First-principles data

At the r²SCAN level, NbRhSb (Pnma, orthorhombic) shows a largest atomic moment of 0.57 μB, a magnetisation of 0.00 T, a size of the spin polarisation at Fermi level of 0.00 % and a lead of parallel spins over the best other order of -12 meV per magnetic atom.
According to r²SCAN, V$_{5}$Te$_{8}$ (C2/m, monoclinic) has a largest atomic moment of 2.01 μB, a magnetisation of 0.32 T, a size of the spin polarisation at Fermi level of 79 % and a lead of parallel spins over the best other order of 16 meV per magnetic atom.
At the r²SCAN level, Y$_{2}$TiAl$_{3}$ (R$\bar{3}$m, rhombohedral) shows a largest atomic moment of 0.69 μB, a magnetisation of 0.00 T, a size of the spin polarisation at Fermi level of 0.00 % and a lead of parallel spins over the best other order of -22 meV per magnetic atom.
According to r²SCAN, Fe$_{2}$Co$_{2}$Ge (R$\bar{3}$m, rhombohedral) has a largest atomic moment of 2.85 μB, a magnetisation of 1.72 T, a size of the spin polarisation at Fermi level of 24 % and a lead of parallel spins over the best other order of 133 meV per magnetic atom.
At the r²SCAN level, MnRu$_{3}$ (P6$_{3}$/mmc, hexagonal) shows a largest atomic moment of 3.27 μB, a magnetisation of 0.25 T, a size of the spin polarisation at Fermi level of 4 % and a lead of parallel spins over the best other order of 168 meV per magnetic atom.
According to r²SCAN, CrAl$_{7}$ (Fm$\bar{3}$m, cubic) has a largest atomic moment of 3.24 μB, a magnetisation of 0.33 T, a size of the spin polarisation at Fermi level of 12 % and a lead of parallel spins over the best other order of 197 meV per magnetic atom.
At the r²SCAN level, Mn$_{3}$Se$_{2}$S$_{4}$ (Pbca, orthorhombic) shows a largest atomic moment of 4.29 μB, a magnetisation of 0.00 T and a lead of parallel spins over the best other order of -107 meV per magnetic atom.
At the r²SCAN level, CaMnC (P4$_{2}$/nnm, tetragonal) shows a largest atomic moment of 2.96 μB, a magnetisation of 0.00 T, a size of the spin polarisation at Fermi level of 0.00 % and a lead of parallel spins over the best other order of -129 meV per magnetic atom.
At the r²SCAN level, Cr$_{3}$Ir$_{7}$ (Amm2, orthorhombic) shows a largest atomic moment of 2.13 μB, a magnetisation of 0.00 T and a size of the spin polarisation at Fermi level of 0.00 %.
According to r²SCAN+U, AgRu$_{2}$V$_{3}$O$_{12}$ (P$\bar{1}$, triclinic) has a largest atomic moment of 0.98 μB, a magnetisation of 0.00 T and a lead of parallel spins over the best other order of -19 meV per magnetic atom.
According to r²SCAN+U, Mg$_{3}$FeO$_{4}$ (C2/m, monoclinic) has a largest atomic moment of 3.41 μB, a magnetisation of 0.00 T and a lead of parallel spins over the best other order of -4 meV per magnetic atom.
According to r²SCAN, Mn$_{2}$Fe$_{5}$ (P$\bar{1}$, triclinic) has a largest atomic moment of 3.58 μB, a magnetisation of 1.73 T, a size of the spin polarisation at Fermi level of 28 % and a lead of parallel spins over the best other order of -11 meV per magnetic atom.
At the r²SCAN+U level, HfV$_{3}$O$_{9}$ (Cc, monoclinic) shows a largest atomic moment of 0.68 μB, a magnetisation of 0.00 T and a lead of parallel spins over the best other order of -1 meV per magnetic atom.
According to r²SCAN, Mn$_{4}$FeGe (C2/m, monoclinic) has a largest atomic moment of 3.45 μB, a magnetisation of 0.00 T, a size of the spin polarisation at Fermi level of 0.00 % and a lead of parallel spins over the best other order of -149 meV per magnetic atom.
According to r²SCAN, Sm3NiSi2 (Pnma) (remark: 4f moments left out; the magnetic order is undecided) has a largest atomic moment of 0.10 μB, a magnetisation of 0.08 T and a size of the spin polarisation at Fermi level of 43 %.
At the r²SCAN+U level, Ni$_{4}$Ta$_{2}$O$_{9}$ (P$\bar{3}$c1, trigonal) shows a largest atomic moment of 1.70 μB, a magnetisation of 0.00 T and a lead of parallel spins over the best other order of -7 meV per magnetic atom.
At the r²SCAN level, Ba$_{2}$Ni$_{3}$N$_{2}$ (Aea2, orthorhombic) (remark: the magnetic order is undecided) shows a largest atomic moment of 0.38 μB, a magnetisation of 0.10 T, a size of the spin polarisation at Fermi level of 5 % and a lead of parallel spins over the best other order of 0.0 meV per magnetic atom.
According to r²SCAN, NaNb2O4 (Imm2) (remark: the magnetic order is undecided) has a largest atomic moment of 0.06 μB, a magnetisation of 0.04 T and a size of the spin polarisation at Fermi level of 71 %.
At the r²SCAN level, TaFeGe (Pnma, orthorhombic) shows a largest atomic moment of 2.51 μB, a magnetisation of 0.00 T, a size of the spin polarisation at Fermi level of 0.00 % and a lead of parallel spins over the best other order of -43 meV per magnetic atom.
At the r²SCAN+U level, nickel pyrovanadate (P2$_{1}$/c, monoclinic) (remark: the magnetic order is undecided) shows a largest atomic moment of 1.69 μB, a magnetisation of 0.00 T and a lead of parallel spins over the best other order of -3 meV per magnetic atom.
According to r²SCAN, Li$_{2}$MnSnSe$_{4}$ (I$\bar{4}$, tetragonal) has a largest atomic moment of 4.29 μB, a magnetisation of 0.00 T and a lead of parallel spins over the best other order of -6 meV per magnetic atom.
According to r²SCAN, Pr$_{5}$GeSi$_{2}$ (I4/mcm, tetragonal) (remark: 4f moments left out) has a largest atomic moment of 0.37 μB, a magnetisation of 0.05 T, a size of the spin polarisation at Fermi level of 41 % and a lead of parallel spins over the best other order of 27 meV per magnetic atom.
At the r²SCAN+U level, Ti$_{2}$V$_{2}$O$_{7}$ (P$\bar{1}$, triclinic) shows a largest atomic moment of 1.46 μB, a magnetisation of 0.00 T and a lead of parallel spins over the best other order of -34 meV per magnetic atom.
At the r²SCAN+U level, TlMoF$_{4}$ (C2/c, monoclinic) shows a largest atomic moment of 1.71 μB, a magnetisation of 0.00 T and a lead of parallel spins over the best other order of -4 meV per magnetic atom.
At the r²SCAN level, Mn$_{2}$FeGa (Imm2, orthorhombic) shows a largest atomic moment of 3.33 μB, a magnetisation of 0.00 T and a size of the spin polarisation at Fermi level of 0.00 %. Measurements on Mn2FeGa (tetragonal Heusler (D0_22-type), I4/mmm) find a saturation moment per atom of 0.1775 μB (5 K, magnetometry).
According to r²SCAN, Fe$_{6}$Si$_{2}$B (P$\bar{6}$2m, hexagonal) has a largest atomic moment of 2.45 μB, a magnetisation of 1.61 T, a size of the spin polarisation at Fermi level of 47 % and a lead of parallel spins over the best other order of 61 meV per magnetic atom.
According to r²SCAN, Gd$_{2}$HgS$_{4}$ (Fd$\bar{3}$m, cubic) (remark: the magnetic order is undecided) has a largest atomic moment of 6.96 μB, a magnetisation of 0.00 T and a lead of parallel spins over the best other order of -3 meV per magnetic atom.
According to r²SCAN, NaNdFeWO$_{6}$ (P2$_{1}$, monoclinic) (remark: 4f moments left out; the magnetic order is undecided) has a largest atomic moment of 3.45 μB, a magnetisation of 0.39 T and a lead of parallel spins over the best other order of 0.0 meV per magnetic atom.
At the r²SCAN+U level, LaMnGaO$_{5}$ (Pbam, orthorhombic) shows a largest atomic moment of 2.62 μB, a magnetisation of 0.00 T and a lead of parallel spins over the best other order of -5 meV per magnetic atom.
At the r²SCAN level, Fe$_{5}$Al$_{4}$Si (C2/m, monoclinic) shows a largest atomic moment of 2.00 μB, a magnetisation of 0.00 T, a size of the spin polarisation at Fermi level of 0.00 % and a lead of parallel spins over the best other order of -187 meV per magnetic atom.
At the r²SCAN+U level, WMo2O6 (P42/mnm) shows a largest atomic moment of 1.67 μB, a magnetisation of 0.00 T and a lead of parallel spins over the best other order of -66 meV per magnetic atom.
According to r²SCAN, YCo$_{2}$In (Pmma, orthorhombic) (remark: the magnetic order is undecided) has a largest atomic moment of 1.92 μB, a magnetisation of 0.00 T, a size of the spin polarisation at Fermi level of 0.00 % and a lead of parallel spins over the best other order of -2 meV per magnetic atom.